DFT results

1. tetragonal Ir2 La1 Si2 (I4/mmm): PBEsol computed band gap 0.00 eV; vs expt.: Ir2 La1 Si2 (P4/nmm): band gap 0 eV (a metal, no gap)
2. orthorhombic Al1 Ca1 Zn1 (Pnma): r2SCAN share of sunlight that a flat surface absorbs 39 %, plasmonic quality −ε1/ε2 at 300 nm 0.87, reflectance at 300 nm 58 %, transmittance of daylight through a film 10 nm thick 20 %, contrast of the reflectance between polarisations at 300 nm 3 points
3. In3ICl2 (P21/m): r2SCAN+rVV10 computed least direct gap 1.42 eV
4. CsLuCdSe3 (Cmcm): HSE06 computed least direct gap 3.08 eV
5. trigonal Br2 Cl1 Cu1 Li2 (P-3m1): r2SCAN+rVV10 density 3.46 g/cm³, cohesive energy 3.29 eV/atom
6. monoclinic Au1 Cl3 Cs1 (P2/m): rev-vdW-DF2 density 4.83 g/cm³, energy above competing phases 55 meV/atom, states at Fermi level 0.10 per eV per atom
7. TiNb2Ge2 (P4/mbm): a learned potential, quasi-harmonic to first order, on a structure that the potential relaxed and DFT didn't mean linear thermal expansion at 300 K by a learned potential 7.3 10⁻⁶/K, mean linear thermal expansion from 300 to 1000 K by a learned potential 7.8 10⁻⁶/K, mean Grüneisen parameter at 300 K by a learned potential 1.63, thermal pressure coefficient at 300 K by a learned potential 3.78 MPa/K, thermal expansion along a at 300 K by a learned potential 7.5 10⁻⁶/K, thermal expansion along b at 300 K by a learned potential 7.5 10⁻⁶/K
8. cubic Bi1 Cs1 K1 Na1 (F-43m), temperature: 300: PET-OMAD, anharmonic (SCPH), static frequency at 300 K (on a structure that the potential relaxed and DFT didn't) static frequency of the lowest optical mode at Γ at 300 K by SCPH in a learned potential 55 cm⁻¹
9. tetragonal Ca2 Cu1 H6 (I4/mmm): anisotropic Eliashberg theory in r2SCAN superconducting temperature by anisotropic Eliashberg theory in r2SCAN 16.4 K
10. tetragonal Br2 Cr1 Pb2 S2 (I4/mmm): r2SCAN+rVV10 largest atomic moment 3.25 μB, magnetisation 0.00 T
11. rhombohedral O2 Rb1 Y1 (R-3m): HSE06 magnetic moment 0.00 μB per atom
12. cubic Ag1 Pd1 Y2 (Fm-3m): PBEsol formation energy -0.59 eV per atom
13. cubic Br8 Ca1 Sr3 (Pm-3m): HSE06 computed least direct gap 5.11 eV
14. monoclinic O13 Si7 (P2_1): r2SCAN density 2.17 g/cm³, energy above competing phases 44 meV/atom, cohesive energy 6.38 eV/atom
15. PbF2 (Fm-3m): HSE06 static dielectric constant 40.8; vs expt.: static permittivity 29.3 (cubic, temperature doubtful, printed as about 20 K)
16. BaAg2S2 (P-3m1): HSE06 computed band gap 2.01 eV